{"compound": "Zr3Cu2Zn", "space_group": "Fd-3m", "method": "GGA-PBEsol", "lattice constant a [Å]": 11.73, "ρ [g/cc]": 7.666, "nearest-neighbor distance averaged over all atoms [Å]": 2.678, "shortest center-to-vertex distance in the Zr coordination polyhedron [Å]": 2.836, "longest Zr–neighbour distance in the first coordination sphere [Å]": 3.272}
{"compound": "Cd₆As₃P", "space_group": "R3̄m", "method": "GGA-PBEsol", "lattice constant a [Å]": 8.812, "lattice parameter c [Å]": 11.11, "ρ [g/cc]": 6.206, "nearest-neighbor distance averaged over all atoms [Å]": 2.682}
{"compound": "Hf2SnSiO8", "space_group": "Cmm2", "system": "+0.75% biaxial strain in the (010) plane", "method": "GGA-PBE", "lattice constant a [Å]": 6.665, "lattice constant b [Å]": 6.639, "lattice parameter c [Å]": 6.266, "ρ [g/cc]": 7.567, "nearest-neighbor distance averaged over all atoms [Å]": 1.936, "shortest center-to-vertex distance in the O coordination polyhedron [Å]": 1.845}
{"compound": "MoSeTe", "space_group": "P3̄m1", "method": "PBE+D3(BJ)", "lattice constant a [Å]": 3.386, "lattice parameter c [Å]": 13.22, "ρ [g/cc]": 7.652, "nearest-neighbor distance averaged over all atoms [Å]": 2.597}
{"compound": "In₂PbP₂", "space_group": "Cmcm", "system": "-1.6% [100] uniaxial strain", "method": "GGA-PBEsol", "lattice constant a [Å]": 3.173, "lattice constant b [Å]": 13.33, "lattice parameter c [Å]": 11.34, "ρ [g/cc]": 6.909, "nearest-neighbor distance averaged over all atoms [Å]": 2.568, "shortest center-to-vertex distance in the In coordination polyhedron [Å]": 2.640}
{"compound": "LaLuAl₂O₆", "space_group": "P3̄m1", "method": "GGA-PBE", "lattice constant a [Å]": 3.559, "lattice parameter c [Å]": 11.43, "ρ [g/cc]": 6.141, "nearest-neighbor distance averaged over all atoms [Å]": 1.952}
{"compound": "Ge₄SSe₂Te", "space_group": "Pm", "system": "(001) in-plane biaxial strain of +1%", "method": "rev-vdW-DF2", "lattice constant a [Å]": 4.521, "lattice constant b [Å]": 3.954, "lattice parameter c [Å]": 11.03, "ρ [g/cc]": 5.121, "nearest-neighbor distance averaged over all atoms [Å]": 2.559, "shortest center-to-vertex distance in the S coordination polyhedron [Å]": 2.420}
{"compound": "Ni₂CuSn", "space_group": "Amm2", "system": "under 6 GPa pressure", "method": "GGA-PBE", "lattice constant a [Å]": 4.249, "lattice constant b [Å]": 5.286, "lattice parameter c [Å]": 9.230, "ρ [g/cc]": 9.601, "nearest-neighbor distance averaged over all atoms [Å]": 2.551, "shortest center-to-vertex distance in the Cu coordination polyhedron [Å]": 2.464}
{"compound": "Al₄TeSeS₂", "space_group": "P3m1", "system": "under 6 GPa pressure", "method": "r2SCAN+D3(BJ)", "lattice constant a [Å]": 3.633, "lattice parameter c [Å]": 15.22, "ρ [g/cc]": 3.615, "nearest-neighbor distance averaged over all atoms [Å]": 2.386, "shortest center-to-vertex distance in the Te coordination polyhedron [Å]": 2.544, "longest Te–neighbour distance in the first coordination sphere [Å]": 2.544}
{"compound": "layered Cs₃Sb₂I₉", "system": "(0001) in-plane biaxial strain of +0.8%", "method": "GGA-PBE", "lattice constant a [Å]": 8.733, "lattice parameter c [Å]": 10.58, "ρ [g/cc]": 4.239, "nearest-neighbor distance averaged over all atoms [Å]": 3.272, "shortest center-to-vertex distance in the I coordination polyhedron [Å]": 2.916, "longest I–neighbour distance in the first coordination sphere [Å]": 3.188, "measured": "unstrained Cs3Sb2I9 (P-3m1): a = 8.46, c = 10.398 Å (diffraction)"}
{"compound": "Sn4S5Se3", "space_group": "Cm", "system": "-3% uniaxial strain along [010]", "method": "PBE+D3(BJ)", "lattice constant a [Å]": 24.62, "lattice constant b [Å]": 3.622, "lattice parameter c [Å]": 6.502, "ρ [g/cc]": 5.170, "nearest-neighbor distance averaged over all atoms [Å]": 2.602, "shortest center-to-vertex distance in the Sn coordination polyhedron [Å]": 2.572}
{"compound": "cubic perovskite YAlO₃", "space_group": "Pm3̄m", "system": "under 10 GPa pressure", "method": "GGA-PBE", "lattice constant a [Å]": 3.657, "ρ [g/cc]": 5.562, "nearest-neighbor distance averaged over all atoms [Å]": 1.980, "shortest center-to-vertex distance in the O coordination polyhedron [Å]": 1.829, "longest O–neighbour distance in the first coordination sphere [Å]": 1.829, "(V − V_0)/V_0 [%]": -4.414, "measured": "YAlO3 (orthorhombic perovskite, Pnma) at ambient pressure: density 5.35 g/cm³"}
{"compound": "Ge₂Sb₄Se₃Te₅", "space_group": "R3m", "system": "(0001) in-plane biaxial strain of +0.75%", "method": "rev-vdW-DF2", "lattice constant a [Å]": 4.219, "lattice parameter c [Å]": 79.82, "ρ [g/cc]": 6.102, "nearest-neighbor distance averaged over all atoms [Å]": 2.926, "shortest center-to-vertex distance in the Ge coordination polyhedron [Å]": 2.721, "longest Ge–neighbour distance in the first coordination sphere [Å]": 2.839}
{"compound": "Hf2ZrNbSi4", "space_group": "Pmmm", "system": "at 12 GPa", "method": "r²SCAN", "lattice constant a [Å]": 3.734, "lattice constant b [Å]": 4.515, "lattice parameter c [Å]": 7.500, "ρ [g/cc]": 8.582, "nearest-neighbor distance averaged over all atoms [Å]": 2.642, "Nb-site bond length averaged over the 12 nearest neighbours [Å]": 2.831}
{"compound": "AlSb", "space_group": "R3̄m", "system": "under 8 GPa pressure", "method": "r²SCAN", "remark": "doubtful: the k-mesh, or the interpolation on it, may be too coarse", "lattice constant a [Å]": 3.137, "lattice parameter c [Å]": 14.28, "nearest-neighbor distance averaged over all atoms [Å]": 2.991, "shortest center-to-vertex distance in the Sb coordination polyhedron [Å]": 2.991, "longest Sb–neighbour distance in the first coordination sphere [Å]": 3.137}
{"compound": "WMoSi₄", "space_group": "P2", "system": "(001) in-plane biaxial strain of -3%", "method": "GGA-PBEsol", "lattice constant a [Å]": 4.435, "lattice constant b [Å]": 7.685, "lattice parameter c [Å]": 6.716, "ρ [g/cc]": 8.535, "nearest-neighbor distance averaged over all atoms [Å]": 2.533, "shortest center-to-vertex distance in the Si coordination polyhedron [Å]": 2.516}
{"compound": "Mg4SeTe3", "space_group": "Cm", "method": "GGA-PBE", "lattice constant a [Å]": 16.61, "lattice constant b [Å]": 4.518, "lattice parameter c [Å]": 7.813, "ρ [g/cc]": 3.586, "nearest-neighbor distance averaged over all atoms [Å]": 2.709, "β (conventional cell) [degrees]": 118.0}
{"compound": "rutile GeO₂", "space_group": "P4₂/mnm", "system": "-0.75% [110] uniaxial strain", "method": "GGA-PBE", "lattice constant a [Å]": 4.466, "lattice parameter c [Å]": 2.916, "ρ [g/cc]": 5.974, "nearest-neighbor distance averaged over all atoms [Å]": 1.902, "shortest center-to-vertex distance in the Ge coordination polyhedron [Å]": 1.899, "longest Ge–neighbour distance in the first coordination sphere [Å]": 1.943, "measured": "unstrained GeO2 (rutile, P42/mnm): a = 4.39, c = 2.86 Å; unstrained GeO2 (tetragonal, P42/mnm): density 6.239 g/cm³ (298 K)"}
{"compound": "HfNb₂TiO₈", "space_group": "Cmm2", "system": "(010) in-plane biaxial strain of +3%", "method": "GGA-PBEsol", "lattice constant a [Å]": 6.933, "lattice constant b [Å]": 6.657, "lattice parameter c [Å]": 6.310, "ρ [g/cc]": 6.160, "nearest-neighbor distance averaged over all atoms [Å]": 2.034, "shortest center-to-vertex distance in the Nb coordination polyhedron [Å]": 2.003}
{"compound": "YCI", "system": "atomically thin sheet, +2.25% uniaxial strain along the shortest lattice vector", "method": "GGA-PBEsol", "lattice constant a [Å]": 3.922, "lattice constant b [Å]": 7.145, "nearest-neighbor distance averaged over all atoms [Å]": 2.240, "separation of the outermost nuclei along the surface normal [Å]": 6.865, "shortest center-to-vertex distance in the C coordination polyhedron [Å]": 1.325, "longest C–neighbour distance in the first coordination sphere [Å]": 1.325}
{"compound": "Sn₄Ge₃Si₅", "space_group": "Cm", "system": "(010) in-plane biaxial strain of -1%", "method": "DFT-LDA", "lattice constant a [Å]": 11.25, "lattice constant b [Å]": 4.129, "lattice parameter c [Å]": 13.56, "ρ [g/cc]": 4.392, "nearest-neighbor distance averaged over all atoms [Å]": 2.416, "shortest center-to-vertex distance in the Si coordination polyhedron [Å]": 2.286}
{"compound": "KInP₂S₇", "space_group": "C2", "system": "(001) in-plane biaxial strain of -0.75%", "method": "GGA-PBEsol", "lattice constant a [Å]": 8.694, "lattice constant b [Å]": 9.902, "lattice parameter c [Å]": 6.356, "ρ [g/cc]": 2.710, "nearest-neighbor distance averaged over all atoms [Å]": 2.202, "shortest center-to-vertex distance in the K coordination polyhedron [Å]": 3.324, "measured": "KInP2S7 (C2): a = 8.751, b = 9.969 Å (X-ray diffraction, on the paper's own axes); unstrained KInP2S7 (phase not stated): density 2.686 g/cm³ (single crystal, calculated from X-ray cell)"}
{"compound": "Sn₂S₃Se", "space_group": "P3m1", "system": "(0001) in-plane biaxial strain of +2%", "method": "PBE+D3(BJ)", "lattice constant a [Å]": 3.780, "lattice parameter c [Å]": 11.44, "ρ [g/cc]": 4.838, "nearest-neighbor distance averaged over all atoms [Å]": 2.630, "shortest center-to-vertex distance in the S coordination polyhedron [Å]": 2.610, "longest S–neighbour distance in the first coordination sphere [Å]": 2.618}
{"compound": "CdHgBr2I2", "space_group": "P-4m2", "system": "+1% uniaxial strain along [110]", "method": "PBE+D3(BJ)", "lattice constant a [Å]": 4.323, "lattice parameter c [Å]": 11.80, "ρ [g/cc]": 5.475, "nearest-neighbor distance averaged over all atoms [Å]": 2.742, "shortest center-to-vertex distance in the Cd coordination polyhedron [Å]": 2.804, "longest Cd–neighbour distance in the first coordination sphere [Å]": 2.804}
{"compound": "Cd2Cr2O5", "space_group": "Ima2", "method": "PBE+U", "lattice constant a [Å]": 14.84, "lattice constant b [Å]": 5.525, "lattice parameter c [Å]": 5.559}
{"compound": "ScAgSn", "space_group": "P6̄2m", "method": "r²SCAN", "lattice constant a [Å]": 7.152, "lattice parameter c [Å]": 4.328, "ρ [g/cc]": 7.055, "nearest-neighbor distance averaged over all atoms [Å]": 2.845, "measured": "a = 7.082, c = 4.339 Å (293 K, diffraction)"}
{"compound": "ZrTe₂", "space_group": "P3̄m1", "system": "(0001) in-plane biaxial strain of +1%", "method": "PBE+D3(BJ)", "lattice constant a [Å]": 3.904, "lattice parameter c [Å]": 6.487, "ρ [g/cc]": 6.718, "nearest-neighbor distance averaged over all atoms [Å]": 2.887, "shortest center-to-vertex distance in the Te coordination polyhedron [Å]": 2.887, "longest Te–neighbour distance in the first coordination sphere [Å]": 2.887, "measured": "unstrained ZrTe2 (P-3m1): density 6.38 g/cm³; unstrained ZrTe2 (octahedral coordination, P-3m1): a = 3.95, c = 6.63 Å"}
{"compound": "La₅N₄Sb", "space_group": "C2/m", "system": "(010) in-plane biaxial strain of -1%", "method": "GGA-PBEsol", "lattice constant a [Å]": 12.18, "lattice constant b [Å]": 3.710, "lattice parameter c [Å]": 10.77, "ρ [g/cc]": 6.681, "nearest-neighbor distance averaged over all atoms [Å]": 2.538, "shortest center-to-vertex distance in the N coordination polyhedron [Å]": 2.389}
{"compound": "MnFePtNi", "space_group": "Pmmm", "system": "(001) in-plane biaxial strain of +1.5%", "method": "GGA-PBE", "lattice constant a [Å]": 3.713, "lattice constant b [Å]": 3.835, "lattice parameter c [Å]": 3.719, "ρ [g/cc]": 11.43, "nearest-neighbor distance averaged over all atoms [Å]": 2.628, "shortest center-to-vertex distance in the Ni coordination polyhedron [Å]": 2.628}
{"compound": "grattarolaite (Fe₃PO₇)", "method": "GGA-PBE", "remark": "not the ground state", "lattice constant a [Å]": 8.157, "lattice parameter c [Å]": 6.981, "ρ [g/cc]": 3.845, "nearest-neighbor distance averaged over all atoms [Å]": 1.755, "measured": "a = 8.006, c = 6.863 Å (diffraction), density 4.06 g/cm³ (single crystal, 298 K, X-ray diffraction)"}
{"compound": "Ta₃NbC₄", "space_group": "P4/mmm", "method": "GGA-PBE", "lattice constant a [Å]": 3.164, "lattice parameter c [Å]": 8.963, "ρ [g/cc]": 12.65, "nearest-neighbor distance averaged over all atoms [Å]": 2.232}
{"compound": "NdNiPdAl₃", "space_group": "P6₃/mmc", "method": "GGA-PBEsol", "lattice constant a [Å]": 5.356, "lattice parameter c [Å]": 8.154, "ρ [g/cc]": 6.398, "nearest-neighbor distance averaged over all atoms [Å]": 2.648, "shortest center-to-vertex distance in the Ni coordination polyhedron [Å]": 2.559, "longest Ni–neighbour distance in the first coordination sphere [Å]": 2.559}